First-principles data

Compound  Space group  System  Theory  Remark  Result  experiment
monoclinic Sn3Ge3N8  Pm  (001) in-plane biaxial strain of -3%, no out-of-plane cell relaxation  LDA  -  m_e* 0.22 m0  -
orthorhombic GeBi2SeTe3  Imm2  -  SevenNet-0 (machine-learned potential)  -  lowest ω_opt(Γ) (< 0 if imaginary) -60.86 1/cm  -
Mg2GaVP4  I-4  -1% biaxial strain in the (100) plane  r²SCAN  -  lowest ω_opt(Γ) (< 0 if imaginary) 95.14 1/cm  -
Sr2CrCoO6  P4/mmm  -  PBEsol  -  V/N 10.8 Å³/atom  -
PbMgS2  R3m  at 8 GPa  LDA  -  theoretical direct band gap 1.362 eV  -
Ta2O5  Pmm2  -  r²SCAN  -  V/N 12.5 Å³/atom  Ta2O5 (Pmmm): volume = 12.73 Å³/atom (diffraction)
orthorhombic TaNb5As2P4  Imm2  uniaxial strain ε = -1% along [001]  SevenNet-0 (machine-learned potential)  -  V/N 16.7 Å³/atom  -
cubic scandium aluminate (ScAlO3)  Pm-3m  -  PW91  -  m_e* 0.63 m0  -
orthorhombic PtPdAuIn  Pmm2  (001) in-plane biaxial strain of +1%, no out-of-plane cell relaxation  PBEsol  -  mean density of states in a window of roughly ±0.2 eV centred on E_F 0.299 states/eV per atom; average Fermi velocity 8.053 10⁵ m/s  -
WMoTe4  P21/m  +0.8% biaxial strain in the (001) plane  PBE+D3(BJ)  -  unit-cell parameter a 6.351 Å; unit-cell edge length b 3.510 Å; c-axis length 13.31 Å; mass per unit volume 8.864 g/cm3; mean nearest-neighbor separation 2.741 Å; shortest bond length from Mo to its first coordination sphere 2.703 Å  -
rhombohedral InAlAsSb  R3m  lattice fixed to that of GaAlAsSb  PBE+SOC  -  total density of states (TDOS) at E_F 0.023 states/eV per atom  -
tetragonal Na4MnN2S  P4/mmm  external pressure of 4.5 GPa  r²SCAN  -  unit-cell parameter a 3.669 Å; c-axis length 8.382 Å; mass per unit volume 3.046 g/cm3; mean nearest-neighbor separation 2.221 Å; shortest bond length from Na to its first coordination sphere 2.351 Å; distance from Na to its farthest first-shell neighbor 2.422 Å  -
trigonal GaAlSb2  P3m1  -3% equibiaxial strain in (11-20)  LDA  -  V/N 27.0 Å³/atom  -
monoclinic NaMgHBr2  P2/m  -  PBE+D3(BJ)  -  V/N 20.9 Å³/atom  -
tetragonal MnFePtPd  P4mm  -  MACE-MPA-0 (machine-learned potential)  not the ground state  V/N 14.7 Å³/atom  -
monoclinic YScAl2N4  C2/m  -  PBEsol  -  lowest ω_opt(Γ) (< 0 if imaginary) 187.7 1/cm; orientationally averaged electronic relative permittivity ε_r,∞ 8.180; zero-frequency electronic refractive index (directional average) 2.860  -
monoclinic In6P5As  Cm  uniaxial strain ε = -2% along [001]  HSE06@PBE  -  theoretical band gap 1.14 eV  -
YPbPS  P4/mmm  -4.5% biaxial strain in the (001) plane  RPBE  without LO-TO splitting  highest-frequency Γ mode without LO–TO splitting 254 1/cm  -
Sb2Se2Te  R3m  +1% biaxial strain in the (0001) plane  PBE+D3(BJ)  -  unit-cell parameter a 4.148 Å; c-axis length 28.29 Å; mass per unit volume 6.252 g/cm3; mean nearest-neighbor separation 2.918 Å; shortest bond length from Te to its first coordination sphere 2.974 Å; distance from Te to its farthest first-shell neighbor 2.974 Å  unstrained Sb2Se2Te (R3m): a = 4.112, c = 29.495 Å (diffraction)
monoclinic Al2Ga2P3As  Pm  -  PBEsol  -  V/N 20.9 Å³/atom  -
orthorhombic BaCdPb2  Amm2  lattice fixed to that of BaCdSn2  PBEsol  -  mean nearest-neighbor separation 3.149 Å; mean radius of the first coordination shell around the lead site 3.205 Å  -
trigonal InBiS2  P3m1  external pressure of 1.5 GPa  rev-vdW-DF2  -  unit-cell parameter a 4.592 Å; c-axis length 7.514 Å; mass per unit volume 4.694 g/cm3; mean nearest-neighbor separation 2.666 Å; shortest bond length from S to its first coordination sphere 2.526 Å; distance from S to its farthest first-shell neighbor 2.729 Å  -
Ag3Au2InSn2  Pm  -1.6% uniaxial strain along [001]  PBEsol  -  V/N 19.9 Å³/atom  -
moissanite-6H (silicon carbide)  -  (11-20) in-plane biaxial strain of +2.4%, no out-of-plane cell relaxation  GFN1-xTB (tight binding)  -  theoretical band gap 2.17 eV  unstrained SiC (6H, P63mc): band gap = 2.86 eV (300 K)